{"compound": "BaSrO2", "space_group": "R-3m", "system": "neutral O vacancy, O-rich", "method": "r²SCAN", "E_f [eV]": 6.35}
{"compound": "SrCuSn2", "space_group": "Cmcm", "method": "r²SCAN+rVV10", "bulk elastic modulus [GPa]": 57}
{"compound": "alpha-SnO", "space_group": "P4/nmm", "expt.": "bulk modulus 35 GPa (powder, energy-dispersive X-ray diffraction under pressure)", "method": "r²SCAN+rVV10", "bulk elastic modulus [GPa]": 46}
{"compound": "Zr3Rh4Ga8", "space_group": "Fm-3m", "method": "r²SCAN", "net magnetization [μB/atom]": 0.00}